Relaxed structures from a DFT study of interstitial Si in ZnSe (F-43m)

They can include metastable forms and reference structures, such as a clean host or a free molecule. Learned potentials proposed many of the starting structures, and made any amorphous part.

A periodic cell (Se27SiZn27), relaxed in r2SCAN with forces of up to 0.23 eV/Å left:
55
Lattice="-8.4998 0 8.4998 0 8.4998 8.4998 -8.4998 8.4998 0" pbc="T T T"
Zn -5.563 5.569 0.203
Zn -0.233 0.269 0.259
Zn -5.63 2.705 2.952
Se -4.206 4.219 4.242
Se -7.062 7.067 4.187
Se -9.906 9.914 4.189
Zn -5.638 5.668 5.611
Zn -2.803 8.437 5.636
Zn -8.485 8.498 5.592
Zn -11.216 11.386 5.648
Zn -8.459 2.814 5.661
Zn -13.892 8.563 5.744
Se -7.05 4.251 7.045
Se -9.898 7.071 7.017
Se -7.068 9.891 7.024
Se -9.796 12.758 7.011
Se -4.223 7.047 7.056
Se -12.59 10 7.107
Se -7.704 15.155 8.31
Zn -5.603 2.888 8.445
Zn -8.489 5.669 8.445
Zn -5.658 8.484 8.445
Zn -11.241 14.164 8.433
Zn -11.234 8.51 8.482
Zn -8.444 11.336 8.479
Se -9.941 4.237 9.821
Se -4.278 9.945 9.845
Se -12.654 7.097 9.904
Se -7.059 7.056 9.866
Se -15.487 9.944 9.858
Se -9.832 9.893 9.917
Se -12.651 12.729 9.855
Se -7.022 12.563 10.064
Se -10.078 15.59 10.056
Zn -8.545 2.755 11.169
Zn -5.623 5.621 11.229
Zn -11.313 5.637 11.309
Zn -14.137 8.485 11.287
Zn -8.444 8.464 11.336
Zn -2.927 8.591 11.33
Zn -11.288 11.303 11.3
Zn -8.499 14.131 11.309
Se -15.525 12.543 12.479
Se -12.729 15.578 12.633
Se -9.896 7.032 12.7
Se -12.691 9.866 12.715
Se -7.042 9.805 12.848
Se -9.897 12.703 12.751
Zn -8.372 5.506 13.865
Zn -14.183 11.276 14.059
Zn -11.323 14.206 14.069
Si -15.22 15.306 14.846
Se -12.85 12.818 15.466
Se -9.963 9.94 15.554
Zn -11.42 11.406 16.905

A periodic cell (Se27SiZn27), relaxed in r2SCAN with forces of up to 0.10 eV/Å left:
55
Lattice="-8.4998 0 8.4998 0 8.4998 8.4998 -8.4998 8.4998 0" pbc="T T T"
Zn -2.853 2.853 0.02
Zn -5.664 5.676 0.047
Zn -2.809 0.023 2.805
Zn -5.652 2.835 2.864
Zn -0.137 2.778 2.883
Zn -8.395 5.678 2.865
Zn -2.851 5.684 2.875
Se -4.25 4.248 4.292
Se -7.032 7.103 4.302
Se -9.981 9.855 4.309
Zn -5.633 5.689 5.721
Zn -14.173 8.491 5.702
Zn -8.522 8.473 5.716
Zn -2.846 8.569 5.73
Zn -11.349 11.332 5.708
Zn -8.37 2.832 5.769
Zn -0.186 5.792 5.864
Se -10.01 6.999 6.987
Se -4.225 7.116 7.143
Se -12.757 9.893 7.116
Se -7.068 9.902 7.077
Se -7.011 4.28 7.193
Se -9.965 12.727 7.171
Zn -8.613 5.678 8.442
Zn -2.677 5.835 8.498
Zn -11.319 8.446 8.467
Zn -5.668 8.531 8.517
Zn -8.476 11.312 8.507
Zn -16.911 8.612 8.561
Zn -14.059 11.39 8.589
Se -7.271 7.179 9.831
Se -12.301 12.635 9.785
Se -9.948 4.256 9.946
Se -12.749 7.092 9.947
Se -9.864 9.824 9.886
Se -4.251 9.917 9.93
Se -7.061 12.724 9.93
Se -15.524 10.016 10.013
Se -9.794 15.649 9.972
Zn -6.562 5.485 11.262
Zn -14.132 8.52 11.378
Zn -8.532 8.532 11.413
Zn -11.098 11.233 11.409
Si -13.075 13.255 11.985
Se -12.723 15.67 12.715
Se -9.97 7.129 12.806
Se -12.724 9.939 12.769
Se -7.054 9.898 12.785
Se -9.707 12.698 12.785
Se -16.065 12.627 13.075
Zn -11.423 14 14.002
Zn -14.188 11.43 14.12
Se -9.88 9.952 15.636
Se -12.783 12.745 15.636
Se -15.582 15.608 15.645

A periodic cell (Se27SiZn27, charge -1, atomic moments summing to 0.5 μB), relaxed in r2SCAN with forces of up to 0.17 eV/Å left:
55
Lattice="-8.4998 0 8.4998 0 8.4998 8.4998 -8.4998 8.4998 0" pbc="T T T"
Zn -5.693 5.699 0.021
Zn -8.495 5.683 2.831
Zn -2.921 5.704 2.849
Zn -8.741 11.275 3.07
Se -4.239 4.185 4.236
Se -7.085 7.103 4.231
Se -10.056 9.733 4.394
Zn -5.582 5.767 5.505
Zn -8.521 8.366 5.747
Zn -11.374 11.288 5.706
Zn -5.7 11.306 5.718
Zn -8.523 14.214 5.762
Se -6.992 4.314 6.759
Se -4.199 7.097 7.033
Se -12.735 9.783 7.075
Se -7.089 9.823 7.111
Se -9.904 12.686 7.075
Se -9.878 6.898 7.179
Zn -5.275 3.152 8.119
Zn -2.655 5.782 8.414
Zn -8.519 0.156 8.507
Zn -11.286 8.394 8.523
Zn -5.676 8.399 8.509
Zn -8.487 11.287 8.504
Zn -2.894 11.309 8.526
Zn -8.407 5.331 8.572
Se -6.925 3.332 9.811
Se -12.418 12.846 9.825
Se -7.069 6.938 9.91
Se -9.88 9.833 9.915
Se -4.277 9.825 9.925
Se -7.091 12.721 9.921
Se -9.884 15.612 9.92
Se -10.108 4.209 10.025
Se -12.794 7.112 9.953
Si -15.876 9.677 10.207
Zn -8.476 8.384 11.303
Zn -14.181 8.638 11.34
Zn -11.264 11.312 11.303
Zn -5.675 11.29 11.315
Zn -14.236 13.84 11.259
Zn -11.413 16.868 11.354
Se -7.079 9.83 12.708
Se -9.901 12.746 12.733
Se -12.837 15.406 12.722
Se -9.936 7.064 12.766
Se -12.724 9.974 12.758
Se -15.699 12.72 12.952
Zn -11.314 8.566 14.134
Zn -8.477 11.304 14.082
Zn -14.189 16.9 14.123
Zn -11.348 14.131 14.186
Se -9.937 9.977 15.546
Se -12.795 12.736 15.623
Se -15.622 15.621 15.633
